Computed values

- AlOCl (Pmmn), uniaxial strain ∥ [100]: +2%: PBE+D3(BJ) atomic volume 15.1 Å³ per atom; vs experiment: unstrained AlOCl (Pmmn): volume = 16.71 Å³/atom (diffraction)